Computed values

rock-salt strontium selenide [Fm-3m]; DD-RSH-CAM with spin-orbit coupling; calculated energy by which the lowest direct gap exceeds the band gap with the DD-RSH-CAM functional: 0.66 eV
Cs4AgF5 [I4]; r2SCAN meta-GGA; reaction energy for F₂ evolution: 4.75 eV per molecule; relative mass loss Δm/m0 for the first F₂ release step: 1.3 %
magnesium fluoride (MgF₂) [P-4m2]; DFT (PBE); average volume per atom: 34.0 Å³/atom; vs experiment: MgF2 (P42/mnm): volume = 10.87 Å³/atom (diffraction)
CsInCl2 [R-3m]; r²SCAN+rVV10; average volume per atom: 36.2 Å³/atom
Tl₂MgF₆ [Imma]; r2SCAN meta-GGA; calculated density: 5.72 g/cm^3; decomposition energy ΔEd (compound minus competing phases): 32 meV/atom; E_coh per atom: 3.83 eV atom⁻¹
manganese(II) oxide (MnO) [P-6m2], start: HSE06; spin-polarised G₀W₀@HSE06; HSE06+G0W0 offset of the lowest empty d level above the conduction band minimum: 1.75 eV
Li₂TiSe₃ [C2/m]; r2SCAN meta-GGA; magnetization M: 0.00 μB per atom
Sr₂Ca [P-3m1]; DFT (PBEsol); calculated density: 2.49 g/cm^3; DOS(EF): 1.45 per eV per atom
Mn2NbAl [Fm-3m]; r2SCAN meta-GGA; ΔHf: -0.23 eV atom⁻¹
Re2I3Cl5 [P2/c]; r²SCAN+rVV10; average volume per atom: 28.6 Å³/atom
VMoC₂ [P6₃/mmc]; r2SCAN meta-GGA; ΔHf: -0.22 eV atom⁻¹
RbCuF₄ [I4/mcm]; HSE06 hybrid DFT; magnetization M: 0.00 μB per atom
Mg₃Br₄Cl₂ [C2/c]; HSE06 hybrid DFT; calculated minimum direct energy gap: 5.89 eV
Lu₃Os₇B₂ [R-3m]; DFT (PBE); bulk modulus B: 236 GPa
Na4O(OH)2 [I4/mmm]; r²SCAN+rVV10; average volume per atom: 12.5 Å³/atom
NiPt₃O₆ [Cmmm]; r2SCAN meta-GGA; average volume per atom: 11.1 Å³/atom
Eu₂HfO₄ [Cmce]; r2SCAN meta-GGA; magnetization M: 2.00 μB per atom
RbPb₂ClF₄ [P4mm]; HSEsol; ΔHf: -2.29 eV atom⁻¹
MoCrBH [P4/mbm], no spin; r2SCAN meta-GGA; ΔHf: -0.12 eV atom⁻¹
BaAlSi [P-6m2]; r²SCAN+rVV10; average volume per atom: 27.6 Å³/atom
Rb₃LiBe₄As₄ [P-3m1]; HSE06 hybrid DFT; calculated minimum direct energy gap: 1.63 eV
LaPt₂B [P6₂22], no spin; DFT (PBE); ΔHf: -0.92 eV atom⁻¹
Li₃V₇O₁₀ [P1]; r²SCAN+U; ΔHf: -2.35 eV atom⁻¹
Li₂SiAs₂ [Fdd2], start: r²SCAN; GW (G₀W₀@r²SCAN); calculated band gap Eg: 2.49 eV